cristobalite-type BPO4 in I-4, No. 82, under uniaxial strain of -1% in the [110] direction
functional: r2SCAN
energy relative to the unstrained structure: 0.345 meV per atom
σ (uniaxial, tension positive): -1.050 GPa

RhCo3 in Cmmm
functional: LDA
magnetic moment per atom: 1.37 μB per atom

Pt4GeSi3 in Pmc21, No. 26, under uniaxial strain of -2% in the [010] direction
functional: PBE
atomic volume: 15.7 Å³ per atom

fluorite-type NiSi2, ε = -2.4% along [001], all other strain components zero
functional: LDA
theoretical bandgap energy: 0.00 eV

H2NiO2 in P-3m1, No. 164, (0001) plane strained biaxially by +1.5%, remaining dimensions unchanged
functional: vdW-DF-C09
maximum local spin moment: 1.585 μB
energy relative to the unstrained structure: 2.885 meV per atom
mean in-plane stress σ∥ (positive = tensile): 4.074 GPa
observed: unstrained H2NiO2 (beta, brucite type, P-3m1): ordered moment = 2 μB (powder, for Ni, neutron diffraction)

wurtzite InN in P63mc, No. 186
functional: PBEsol
atomic volume: 15.5 Å³ per atom
observed: volume = 15.39 Å³/atom (diffraction)

NiSbTe4 in P2/m, No. 10
functional: PBE+D3(BJ)
formation energy: -0.11 eV/atom

ZnGeO2 in Cm, on the lattice of SnGeO2
functional: rev-vdW-DF2
average nearest-neighbor distance: 1.985 Å
⟨d⟩ from the Zn site to its 4 NNs: 2.184 Å

Mg2ZnO3 in P-6m2, +2.4% uniaxial strain along [1-100]
functional: PBEsol
energy relative to the unstrained structure: 1.832 meV per atom
σ (uniaxial, tension positive): 2.100 GPa

InGaAl2P4 in Cm, No. 8, (001) plane strained biaxially by -4.5%, remaining dimensions unchanged
functional: HSE06@PBE
theoretical bandgap energy: 1.70 eV

BaSrCl4 in P4/mmm, No. 123
functional: PET-MAD-S 1.6 (machine-learned potential)
atomic volume: 30.6 Å³ per atom

simple cubic Bi
functional: LDA
density of states N(E) averaged over approximately EF ± 0.2 eV: 0.513 states/eV per atom
average vF: 17.73 10⁵ m/s

PbSnTe2 in R-3m, No. 166
functional: HSE06
theoretical bandgap energy: 0.61 eV

hcp Cd
functional: PBEsol
density of states N(E) averaged over approximately EF ± 0.2 eV: 0.284 states/eV per atom
average vF: 11.84 10⁵ m/s

ZrTi3Si4 in Pm, No. 6
functional: LDA
remark: doubtful: it includes the strain energy of another functional's geometry
formation energy: -0.86 eV/atom

RuO2 in P42/mnm, No. 136, +1.2% equibiaxial strain in (001)
functional: PBE
density of states N(E) averaged over approximately EF ± 0.2 eV: 0.617 states/eV per atom

Mn4Te3Se in R-3m, +1.5% uniaxial strain along [0001]
functional: MACE-MPA-0 (machine-learned potential)
atomic volume: 23.3 Å³ per atom

LaYSc2O6 in P3m1, No. 156
functional: PBE
cell parameter a: 3.628 Å
cell parameter along the c axis: 11.73 Å
crystal density: 5.141 g/cm^3
average nearest-neighbor distance: 2.181 Å

TaNbRu2 in P4mm, No. 99, +3% equibiaxial strain in (110)
functional: PBEsol
density of states N(E) averaged over approximately EF ± 0.4 eV: 0.848 states/eV per atom
energy relative to the unstrained structure: 25.79 meV per atom
mean in-plane stress σ∥ (positive = tensile): 7.981 GPa

In4Te2SeS in P3m1, +1% uniaxial strain along [11-20]
functional: PBE+D3
energy relative to the unstrained structure: 0.421 meV per atom
σ (uniaxial, tension positive): 0.436 GPa

Nb2CoAlS2 in Pm, No. 6, under uniaxial strain of -1.5% in the [100] direction
functional: PBE
atomic volume: 15.2 Å³ per atom

WNbGe2Si2 in P4mm, No. 99
functional: SCAN
formation energy: -0.23 eV/atom

FeCoPdNi in Pmmm, No. 47
functional: PET-OMat-S (machine-learned potential)
atomic volume: 12.3 Å³ per atom

InBPSb in Pmm2
functional: PBE
crystal density: 5.251 g/cm^3
average nearest-neighbor distance: 2.223 Å
cell parameter a: 3.264 Å
unit cell dimension b: 4.030 Å
cell parameter along the c axis: 6.691 Å
⟨d⟩ from the B site to its 4 NNs: 2.168 Å

Ru2Cu3Al5 in P4/mmm, No. 123
functional: SevenNet-l3i5 (machine-learned potential)
minimum optical phonon frequency ω_min at the Γ point (imaginary modes negative): 59.54 cm⁻¹

Pb4SSe3 in Pmmm, No. 47
functional: HSE06
theoretical bandgap energy: 0.57 eV

CoAu2Cu in C2/m, No. 12, +1% equibiaxial strain in (100)
functional: PBEsol
cell parameter a: 8.579 Å
unit cell dimension b: 2.769 Å
cell parameter along the c axis: 4.947 Å
crystal density: 14.83 g/cm^3
average nearest-neighbor distance: 2.653 Å
min. Cu–1NN distance: 2.652 Å

BaAl4 in I4/mmm, -1.5% biaxial strain in the (100) plane
functional: PET-MAD-S 1.6 (machine-learned potential)
atomic volume: 23.1 Å³ per atom

GaAl3P3As in Cm, No. 8
functional: GLLB-SC
harmonic mean of the directional hole effective masses: 0.319 mₑ

LiSb3O8 in P21/c, No. 14, external pressure of 6 GPa
functional: PET-OMat-S (machine-learned potential)
atomic volume: 11.3 Å³ per atom
observed: LiSb3O8 (P21/c) at ambient pressure: volume = 11.20 Å³/atom (diffraction)

SnSi3O8 in Pmm2, No. 25
functional: SevenNet-l3i5+D3(BJ) (machine-learned potential)
atomic volume: 9.0 Å³ per atom

beta-Si3N4 in P63/m, No. 176, ε = +4.5% along [11-20], all other strain components zero
functional: GFN1-xTB (tight binding)
theoretical min. direct gap: 4.672 eV
observed: unstrained Si3N4 (Fd-3m): band gap = 4.85 eV (powder, soft X-ray emission and absorption)